DFT results

With r2SCAN, averaged at 300 K, we obtain for LiBiO2 (P2/c, monoclinic) an avg. m_h* of 1.48 m_0. Calculations on BaPb2Cl6 (P-62m, hexagonal) with vdW-DF-cx yield a magnetic moment of 0.00 μB per atom. Calculations on molybdenum trifluoride (R-3c, rhombohedral) with r2SCAN+U yield a formation energy per atom of -2.79 eV atom⁻¹. Calculations on Be(BF4)F (P2_1, monoclinic) with r2SCAN+rVV10 yield a formation energy per atom of -3.23 eV atom⁻¹. Calculations on hexagonal HoInO3 with DFT-r2SCAN yield a cell volume per atom of 13.8 Å³ per atom. With DFT-PBEsol, we obtain for Li2RhH3 (Immm) a magnetic moment of 0.00 μB per atom. With DFT-r2SCAN, we obtain for potassium iodate (Pnma, orthorhombic) a cell volume per atom of 18.8 Å³ per atom. Experiment gives KIO3 (P1) a volume of 17.78 Å³/atom (diffraction). With DFT-PBE, we obtain for Li2CaAl (Fm-3m) a theoretical band gap E_g of 0.00 eV.